Simulation summary

Q: What does PBE+D3(BJ) give for GeSSe in P2/m, monoclinic (remark: doubtful)?
A: The density of states within about 0.2 eV of the Fermi level is 0.121 states/eV per atom.

Q: What does GGA-PBEsol give for spinel CdSc2Se4?
A: The electron effective mass is 0.14 electron masses.

Q: What does HSE06@PBE give for AlInO3 in C2/m, monoclinic (at 2 GPa)?
A: The calculated smallest direct gap is 4.222 eV.

Task: estimate the GGA-PBE result for zinc-blende AlP in F-43m (on the lattice of GaP).
Answer: bulk modulus 80 GPa
Experimentally, unstrained AlP (F-43m) has a bulk modulus of 95 GPa.

Task: estimate the PET-OMat-S (machine-learned potential) result for TiCrN in P3m1.
Answer: volume 11 Å³ per atom

Task: estimate the GGA-PBEsol result for Sr2RuSnO6 in I4/m.
Answer: density of states within about 0.2 eV of the Fermi level 0.494 states/eV per atom, spin polarisation near the Fermi level -99.56 % and largest spin moment on one atom 1.376 μB

Q: What does GGA-PBE give for CuNaTe in P4/nmm, tetragonal?
A: The electron effective mass is 0.09 electron masses.

Q: What does GGA-PBEsol give for GeSi3O8 in Pmmm, orthorhombic?
A: The lattice constant a is 2.734 Å, the lattice constant b is 6.004 Å, the lattice constant c is 6.033 Å, the density is 4.778 g/cm³, the mean distance to the nearest neighbour is 1.787 Å and the shortest distance from Ge to its first shell of neighbours is 1.837 Å.

Task: estimate the HSE06@PBE result for Rb2S3 in Cmc21, orthorhombic.
Answer: calculated smallest direct gap 2.414 eV

Q: What does r²SCAN give for In2PAs in P3m1?
A: The lowest optical phonon at the zone centre (negative if imaginary) is 38.09 cm⁻¹.

Q: What does GGA-PBE give for Al3GaMg2O8 in C2/m, monoclinic (-0.8% biaxial strain in the (100) plane)?
A: The energy relative to the unstrained cell is 1.281 meV/atom and the mean in-plane stress, positive in tension is -2.493 GPa.

Task: estimate the GGA-PBEsol result for NbTaSb2O10 in Pm, monoclinic (+0.75% biaxial strain in the (100) plane).
Answer: volume 14 Å³ per atom

Q: What does GGA-PBE give for Mn4Ca3Si4 in I-43m, cubic?
A: The volume is 18 Å³ per atom.

Task: estimate the GGA-PBE result for Ni2Fe4Mo6C in Fd-3m, cubic.
Answer: formation energy 0.0 eV per atom

Task: estimate the PBE+D3(BJ) result for LiBO2 in I-42d (-1.5% uniaxial strain along [001]).
Answer: volume 7 Å³ per atom
In the lab, unstrained LiBO2 (P21/c) shows a volume of 9.26 Å³/atom (diffraction).

Q: What does HSE06@PBE give for Li2HOCl in Pnma, orthorhombic?
A: The calculated band gap is 7.0 eV.